Task: estimate the DFT-r2SCAN result for YTiO3 (Pm-3m).
Answer: volume per atom 11.5 Å3/atom
Experiment gives YTiO3 (Pnma) a volume of 11.55 Å³/atom (293 K, diffraction).

Task: estimate the DFT (LDA) result for In4P2AsSb (P-42m).
Answer: volume per atom 27.7 Å3/atom